{"compound": "Pt3CoGeSi3", "space_group": "Pm, no. 6", "system": "under an applied pressure of 16 GPa", "method": "PBEsol", "volume [Å³ per atom]": 13}
{"compound": "ZrZn2Ga", "space_group": "P4/mmm", "method": "MACE-MPA-0 (machine-learned potential)", "volume [Å³ per atom]": 17}
{"compound": "Sb2SeTe2", "space_group": "R3m, no. 160", "method": "MACE-MPA-0+D3(BJ) (machine-learned potential)", "volume [Å³ per atom]": 30, "experiment": "Sb2SeTe2 (R-3m): volume 30.32 Å³/atom (302 K, diffraction)"}
{"compound": "LaH2F", "space_group": "P6/mmm, no. 191", "system": "ε_[11-20] = -1%, uniaxial", "method": "PBE", "volume [Å³ per atom]": 18}
{"compound": "PbSb2Nb2O9", "space_group": "I4/mmm, no. 139", "method": "MACE-MPA-0+D3(BJ) (machine-learned potential)", "volume [Å³ per atom]": 13}
{"compound": "Au2BiSbS4", "space_group": "Cc, no. 9", "system": "ε_[001] = +0.5%, uniaxial", "method": "PBE", "volume [Å³ per atom]": 34}
{"compound": "Na2VSi3O9", "space_group": "R3, no. 146", "method": "PBE+U", "volume [Å³ per atom]": 13}
{"compound": "Cd4ZnTe5", "space_group": "Imm2, no. 44", "system": "biaxial ε_∥ = -4.5%, (001) plane", "method": "PBE", "volume [Å³ per atom]": 33}
{"compound": "hawleyite (CdS)", "system": "ε_[001] = +1%, uniaxial", "method": "Stillinger-Weber (force field)", "volume [Å³ per atom]": 25, "experiment": "unstrained CdS (F-43m): volume 24.81 Å³/atom (diffraction)"}
{"compound": "TlAgI2", "space_group": "P4/mmm", "method": "MACE-MPA-0 (machine-learned potential)", "volume [Å³ per atom]": 33, "experiment": "TlAgI2 (I4/mcm): volume 33.30 Å³/atom (diffraction)"}
{"compound": "CaInNH2", "space_group": "P-6m2, no. 187", "system": "under an applied pressure of 3 GPa", "method": "rev-vdW-DF2", "volume [Å³ per atom]": 17}
{"compound": "In2GaSb3", "space_group": "Cm, no. 8", "method": "PBE+D3", "volume [Å³ per atom]": 34}
{"compound": "Nb3Cr3C4", "space_group": "P4mm, no. 99", "system": "under an applied pressure of 2.5 GPa", "method": "PET-OMat-S (machine-learned potential)", "volume [Å³ per atom]": 12}
{"compound": "kochkarite (PbBi4Te7)", "space_group": "P-3m1, no. 164", "system": "ε_[11-20] = +0.8%, uniaxial", "method": "PBE+D3(BJ)", "volume [Å³ per atom]": 34}
{"compound": "NbReS2Te2", "space_group": "P-6m2, no. 187", "method": "r2SCAN+D3(BJ)", "volume [Å³ per atom]": 22}
{"compound": "NaScF4", "space_group": "P-6, no. 174", "system": "biaxial ε_∥ = -1%, (11-20) plane", "method": "r2SCAN", "volume [Å³ per atom]": 10, "experiment": "unstrained NaScF4 (P31): volume 12.50 Å³/atom (293 K, diffraction)"}